DFT results

At the r²SCAN level, tetragonal Nb₂Co in I4/mmm (remark: without LO-TO splitting) shows a highest-frequency Γ mode without LO–TO splitting of 225 cm-1.

According to GGA-PBEsol, Pt in Cmcm has a density ρ of 21.41 g/cm³, a mean NN distance of 2.718 angstrom, a lattice parameter a of 2.718 angstrom, a length of lattice vector b of 4.728 angstrom, a lattice parameter c of 4.710 angstrom and a shortest Pt nearest-neighbor distance of 2.718 angstrom. Experiment gives Pt (native platinum, Fm-3m) a density of 21.45 g/cm³.

At the r²SCAN level, orthorhombic Rh₃Pd₃Zn₃InGa₂ in Cmm2 (P = 4 GPa) shows a near-Fermi-level density of states (DOS, window half-width ≈ 0.4 eV) of 0.320 states/eV per atom.

At the PBEsol on HSE06 bands with spin–orbit coupling level, Al2PSb in P3m1 shows a mean mobility of electrons over crystal directions at 300 K of 1728 cm²/Vs, a basal-plane electron mobility at 300 K of 1920 cm²/Vs, an electron mobility μ_e in the c direction at 300 K of 1343 cm²/Vs, an isotropically averaged hole mobility (T = 300 K) of 573.2 cm²/Vs, a hole mobility perpendicular to the c axis at 300 K of 795.5 cm²/Vs and a hole mobility along the c axis at 300 K of 128.6 cm²/Vs.

According to BEEF-vdW, MgCdHg3S5 in R3m (-4.5% biaxial strain in the (10-10) plane) has an E_strain of 23.38 meV atom⁻¹ and an average of the two in-plane principal stresses (tension taken as positive) of -3.051 GPa.

At the vdW-DF2 level, Sr2InNbO6 in Fm-3m shows a V/N of 15 Å^3/atom. As measured, Sr2InNbO6 (P21/c) has a volume of 13.36 Å³/atom (diffraction).

At the r2SCAN+rVV10 level, SnPt3S8 in P-3m1 shows a computed minimum vertical band gap of 1.239 eV.

At the HSE level, tetragonal ordered LaP₀.₅Sb₀.₅ in P4/mmm shows a near-Fermi-level density of states (DOS, window half-width ≈ 0.2 eV) of 0.050 states/eV per atom, a VRH shear modulus G of 40.41 GPa, an E_VRH of 100.2 GPa, an elastic constant C11 of 114.7 GPa, an elastic constant C12 of 56.38 GPa and an elastic constant C13 of 20.95 GPa.

According to DD-r2SCANH, CdZn2SSe2 in Cm (+3% uniaxial strain along [100]) has a computed E_g of 2.4 eV.

According to HSE, orthorhombic FeCoB₂ in Imm2 (remark: doubtful: a missing or small moment may come from starting with too little spin, or none) has a heat of formation of 0.3 eV atom⁻¹.

According to GGA-PBEsol, Mg7S3SeTe3 in R3m has a directionally averaged hole effective mass (harmonic mean) of 0.489 m0.

According to MACE-MPA-0 (machine-learned potential), trigonal Ba₂SrIn₂ in P3̄m1 has a VRH shear modulus G of 7.87 GPa, an E_VRH of 20.40 GPa, an elastic constant C11 of 25.81 GPa, an elastic constant C12 of 14.45 GPa, an elastic constant C13 of 9.93 GPa and an elastic constant C33 of 29.79 GPa.

At the r²SCAN level, trigonal TaMoCN in P3̄m1 shows a lattice parameter a of 2.931 angstrom, a lattice parameter c of 11.52 angstrom, a density ρ of 11.74 g/cm³ and a mean NN distance of 2.187 angstrom.

At the PET-OMat-S (machine-learned potential) level, tetragonal Mg₂Sr in I4₁/amd shows a V/N of 31 Å^3/atom. When Mg2Sr (P63/mmc) is measured, the volume is 31.40 Å³/atom (diffraction).

According to PET-MAD-S 1.6 (machine-learned potential), monoclinic ordered AlGe₀.₅Si₀.₅ in Cm has a heat of formation of 0.2 eV atom⁻¹.

At the GGA-PBEsol level, monoclinic Pb₂CdSnSe₄ in P2/m shows a VRH shear modulus G of 25.19 GPa, an E_VRH of 65.90 GPa, a Poisson's ratio (Voigt–Reuss–Hill average) of 0.308, a speed of sound (longitudinal, polycrystalline) of 3.458 km/s, a speed of sound (shear waves, polycrystal) of 1.822 km/s and a Debye temperature from elastic constants of 203.9 K.